Computed values

* NaLi$_{2}$Cl$_{3}$ (#14): PBEsol volume per atom 22 Å³ per atom
* BiNiReO$_{6}$ (#149): r2SCAN+U volume per atom 13 Å³ per atom
* ordered Zr$_{0.5}$Ti$_{0.5}$O$_{2}$ (#13): HSE06 volume per atom 13 Å³ per atom
* CePr$_{2}$I$_{2}$Br$_{5}$ (#139): r2SCAN+U volume per atom 33 Å³ per atom
* SrCrF$_{4}$ (#140): r2SCAN+rVV10 volume per atom 14 Å³ per atom; vs expt.: volume 14.64 Å³/atom (diffraction)
* CoCl$_{2}$ (#205): PBE volume per atom 18 Å³ per atom; vs expt.: CoCl2 (R-3m): volume 21.09 Å³/atom (diffraction)
* Ca$_{3}$NiTcO$_{6}$ (#167): r2SCAN volume per atom 12 Å³ per atom
* Zr$_{3}$B$_{2}$S$_{2}$ (#187): r2SCAN volume per atom 14 Å³ per atom
* TaMn$_{4}$As$_{4}$F (#82): r2SCAN+rVV10 volume per atom 22 Å³ per atom
* LaRh$_{2}$B (#129), no spin: r2SCAN volume per atom 17 Å³ per atom
* SrHgSe$_{2}$ (#62): r2SCAN+rVV10 volume per atom 29 Å³ per atom
* KNaCuAs (#51): r2SCAN volume per atom 24 Å³ per atom
* He$_{2}$CoFeF$_{6}$ (#10): r2SCAN+U volume per atom 11 Å³ per atom
* LiHfPtIn (#216): r2SCAN volume per atom 17 Å³ per atom
* Si$_{2}$O$_{3}$Cl$_{2}$ (#150): r2SCAN+rVV10 volume per atom 23 Å³ per atom; vs expt.: Si2O3Cl2 (R-3): volume 20.34 Å³/atom (291 K, diffraction)
* RbMo2Br4Cl3 (P2/c): r2SCAN+rVV10 volume per atom 27 Å³ per atom
* NaTlFe2O6 (Pmn21): r2SCAN+U volume per atom 11 Å³ per atom
* Rb2AgRhI6 (Fm-3m): r2SCAN+rVV10 volume per atom 36 Å³ per atom
* LaSbN$_{2}$ (#19): r2SCAN+rVV10 volume per atom 18 Å³ per atom
* OsSbS (#14): r2SCAN volume per atom 19 Å³ per atom
* monoclinic BiMnO$_{3}$ (#15): PBE volume per atom 12 Å³ per atom
* CuSiO$_{3}$ (#51): r2SCAN volume per atom 12 Å³ per atom; vs expt.: CuSiO3 (R-3): volume 15.50 Å³/atom (diffraction)
* LiGaSn (#186): r2SCAN volume per atom 21 Å³ per atom
* NiAsP (#31): r2SCAN volume per atom 15 Å³ per atom
* BaSrNiPoO$_{6}$ (#216): r2SCAN+U volume per atom 14 Å³ per atom
* LuMn2Ge2 (I4/mmm): r2SCAN volume per atom 17 Å³ per atom
* K$_{2}$NiPdF$_{6}$ (#123): r2SCAN+U volume per atom 14 Å³ per atom
* Cu$_{2}$PdO$_{3}$ (#40): r2SCAN volume per atom 11 Å³ per atom
* NaTmYb2O4 (Cmmm): r2SCAN volume per atom 13 Å³ per atom
* CsRbSe3 (Cmc21): r2SCAN volume per atom 37 Å³ per atom
* ordered Cs$_{0.5}$Li$_{0.5}$Cl (#129): r2SCAN+rVV10 volume per atom 28 Å³ per atom
* Ni3P-type Ta$_{3}$Ge: r2SCAN volume per atom 17 Å³ per atom